DFT results

rev-vdW-DF2 gives GaN [#194] a volume of 11.7 Å³ per atom. In the lab, GaN (P63mc) shows a volume of 11.52 Å³/atom (diffraction).